First-principles data

| compound | space group | case | theory | remark | result | expt. |
|---|---|---|---|---|---|---|
| BaCu2GeS4 | P3_121 | - | r2SCAN-L | - | theoretical VBM–CBM gap 1.22 eV | band gap 2.49 eV (UV-vis diffuse reflectance) |
| ruthenium(IV) oxide | P4_2/mnm | - | MS2 | - | theoretical VBM–CBM gap 0.00 eV | band gap 0 eV (a metal, no gap) |
| Na3Li(SO4)2·6H2O | R3c | - | PBE0 | - | a-axis lattice constant 8.455 Å; unit-cell parameter c 30.338 Å | a = 8.44, c = 30.19 Å |
| yttrium aluminum garnet (YAG) | - | based on the r2SCAN crystal structure | PBEsol-1/2 | - | theoretical lowest direct bandgap 7.28 eV | optical gap 6.4 eV (garnet, single crystal) |
| OsAl2 | I4/mmm | - | vdW-DF2 | - | a-axis lattice constant 3.243 Å; unit-cell parameter c 8.394 Å | a = 3.162, c = 8.302 Å |
| NbIr | P4/mmm | - | revPBE | - | bulk modulus B 252 GPa | bulk modulus 301 GPa (CuAu type) |
| tetragonal perovskite PTO | - | - | vdW-DF2 | it relaxed far from the starting structure | E_form -2.63 eV/atom | formation enthalpy -1145.2 kJ/mol (tetragonal, 298 K) |
| potassium zinc cyanide | Fd-3m | - | vdW-DF3-opt2 | - | mean atomic volume 21.9 Å³/atom | volume 22.41 Å³/atom (diffraction) |
| γ-nickel orthosilicate | - | - | HSE06 | - | G_iso 109 GPa; isotropic modulus of elasticity E 282 GPa; ν (polycrystalline) 0.289; C11 369 GPa; C12 150 GPa; C13 150 GPa | shear modulus 106 GPa (spinel, single crystal, 298 K), C11 366 GPa (spinel, single crystal, 298 K), C12 155 GPa (spinel, single crystal, 298 K); Ni2SiO4 (olivine, Pnma): Poisson's ratio 0.29 (single crystal, 298 K, Hill average of single-crystal constants, Brillouin scattering) |
| barium zinc oxysulfide | Cmcm | - | r2SCAN | - | theoretical lowest direct bandgap 2.90 eV | - |
| Ti2Ag | I4/mmm | - | AM05 | - | a-axis lattice constant 2.895 Å; unit-cell parameter c 11.885 Å | a = 2.96, c = 11.85 Å (MoSi2 type (C11b), converted to the accepted unit cell) |
| Li3NiCoMnO6 | C2 | - | B3LYP | - | Ni spin moment 1.65 μB; Mn spin moment 2.61 μB | - |
| orthorhombic silicon phosphide | Cmc2_1 | - | r2SCAN | - | a-axis lattice constant 3.521 Å; unit-cell edge length b 20.527 Å; unit-cell parameter c 14.486 Å | a = 3.526, b = 20.563, c = 13.666 Å (293 K, diffraction, on the paper's own axes) |
| enargite-type copper thiophosphate | - | - | B3LYP | - | theoretical VBM–CBM gap 2.57 eV | - |
| Ta4AlC3 MAX phase | - | - | r2SCAN-L | - | a-axis lattice constant 3.095 Å; unit-cell parameter c 24.684 Å | a = 3.09, c = 23.71 Å (β, 413 MAX phase) |
| HfAu2 | I4/mmm | - | r2SCAN | - | a-axis lattice constant 3.553 Å; unit-cell parameter c 8.723 Å | a = 3.52 Å (MoSi2 type) |
| SnGeS3 | P2_1/c | - | PBE | - | theoretical VBM–CBM gap 1.63 eV | band gap 2.23 eV |
| BaFeF4 | Cmc2_1 | - | HSE06+D3 | in its own antiferromagnetic order | total magnetic moment per atom 0.00 μB/atom | - |
| chromium(II) fluoride | P2_1/c | - | MS2 | in its own antiferromagnetic order | total magnetic moment per atom 0.00 μB/atom | - |
| CoTiO3 | R-3 | - | r2SCAN+U, harmonic | with Born charges and ε∞ in PBEsol+U | highest phonon frequency as q → 0 including the nonanalytic term 730 cm-1 | - |
| lead germanate | P3 | - | vdW-DF3-opt2 | - | E_form -1.54 eV/atom | - |
| RbBi2 | Fd-3m | - | HSE06+D3 | - | mean atomic volume 34.5 Å³/atom | - |
| stibnite antimony sulfide | Pnma | - | PET-OMATPES (a learned potential that was trained on r2SCAN), at its own relaxed structure and not DFT's | - | mean atomic volume 25.8 Å³/atom | volume 24.37 Å³/atom (diffraction) |
| Rb2Zn3(SeO3)4 | P2_1/c | - | r2SCAN+D3 | - | E_form -1.34 eV/atom | - |